First-principles data

RbCaCl2F (P4/mmm, No. 123) was studied in DFT-HSE06, where its calculated E_g^dir equals 6.93 eV.
Within DFT-r2SCAN, orpiment (As2S3) is found to have a volume of 25.7 A^3/atom. In experiments on it, the volume is 23.14 Å³/atom (diffraction).
MnBe3 (P4/mmm, No. 123) was studied in PBEsol+DMFT at 600 K with a fixed double counting, paramagnetic, where its DMFT spectral gap in the paramagnetic state equals 0.0 eV, its mass renormalisation factor within DMFT equals 2.5, its Sommerfeld coefficient γ per formula unit from DMFT equals 28.6 mJ/(mol K²), its instantaneous local moment (DFT+DMFT) equals 1.91 μB and its long-time local moment from DMFT equals 0.9 μB.
Within DFT-r2SCAN, FePtBe2 (I4/mmm, No. 139) is found to have a ΔE_f of -0.43 eV atom⁻¹.
SrLaMgRuO6 (Pc) was studied in DFT-r2SCAN, where its largest site-resolved magnetic moment equals 1.55 μB, its magnetic polarization J equals 0.00 T and its energy advantage of parallel spin alignment over the best alternative arrangement equals -30 meV per magnetic atom.
Within r2SCAN+D4, Au4Br3Cl (Cmm2, No. 35) is found to have a theoretical density of 8.12 g/cm^3 and a decomposition energy ΔE_d (compound minus competing phases) of 4 meV per atom.
Within DFT-PBE, LiMgPtSb (F-43m) is found to have a total magnetic moment per atom of 0.00 μ_B/atom.
LuPdP (Pnma, No. 62) was studied in DFT-r2SCAN, where its ΔE_f equals -1.34 eV atom⁻¹.
Within r2SCAN+rVV10, ThOsI (P-3m1, No. 164) is found to have a volume of 31.1 A^3/atom.
CsHf3TlBi4 (P6/mmm, No. 191) (nonmagnetic calculation) was studied in DFT-r2SCAN, where its bulk modulus equals 25 GPa.
CuCr3O6 (R3, No. 146) (element: Cu) was studied in PBEsol+U+V, where its average Hubbard interaction ⟨U⟩ by the linear-response (LR) method equals 9.07 eV, its mean linear-response V (metal–ligand) equals 1.10 eV and its PBEsol+U+V d-orbital weight at the VBM equals 22 %.
Within r2SCAN+U, Cs7Cr2F11 (I4/mmm) is found to have a theoretical density of 4.68 g/cm^3.